Task: estimate the PBEsol result for Tb2O2Se (I4/mmm).
Answer: net moment 2.4 μB/atom

Task: estimate the rVV10 result for C9H5N (P-1).
Answer: volume 11 Å³/atom
Experiment gives it a volume of 11.57 Å³/atom (173 K, diffraction).

Task: estimate the PBEsol result for the silver manganese sulfide AgMnS2 (P6_3/mmc, hexagonal).
Answer: reflectance at 589 nm 38.90 %, refractive index at 589 nm 3.139, extinction coefficient at 589 nm 1.849, refractive index at 193 nm 1.350 and extinction coefficient at 193 nm 1.403

Q: What does LDA give for Hf2CN4 (P-3m1, trigonal) (+3% isotropic strain within the (0001) plane) (remark: doubtful)?
A: The hole mass (harmonic mean over directions) is 1.491 m_e.

Q: What does SevenNet-l3i5 (machine-learned potential) give for the calcium silver bromide CaAgBr4 (I4/mcm, tetragonal)?
A: The elastic constant C44 is 4.59 GPa, the Poisson's ratio (Hill average) is 0.398, the longitudinal speed of sound in a polycrystal is 2.815 km/s, the transverse speed of sound in a polycrystal is 1.157 km/s and the elastic Debye temperature is 125.4 K.

Task: estimate the HSE06 result for the gallium yttrium nitride Ga4Y3N7 (R3m, rhombohedral).
Answer: calculated smallest direct gap 1.950 eV and hole mass (harmonic mean over directions) 0.593 m_e

Q: What does r2SCAN+rVV10 give for Al3B3N4As2 (P3m1, trigonal) (-1.5% isotropic strain within the (0001) plane)?
A: The volume is 11 Å³/atom.

Q: What does TASK give for MgHg5S6 (R32)?
A: The hole mass (harmonic mean over directions) is 0.659 m_e.

Q: What does PBEsol give for CdZn2SSe2 (Imm2, orthorhombic)?
A: The volume is 23 Å³/atom.

Q: What does LDA give for IBr3 (P-1) (at 3 GPa)?
A: The calculated band gap is 0.7 eV.

Task: estimate the OFR2 result for the calcium magnesium germanide CaMg2Ge2 (I4/mmm, tetragonal).
Answer: density of states within about 0.2 eV of the Fermi level 0.318 states/eV per atom

Q: What does PBEsol give for the Zr-V-Mo-Ir compound Zr4VMo5Ir2 (Amm2, orthorhombic) (+1.2% shear, axes [100] and [001])?
A: The density of states within about 0.4 eV of the Fermi level is 0.820 states/eV per atom, the energy relative to the unstrained cell is 0.504 meV/atom and the shear stress is 0.786 GPa.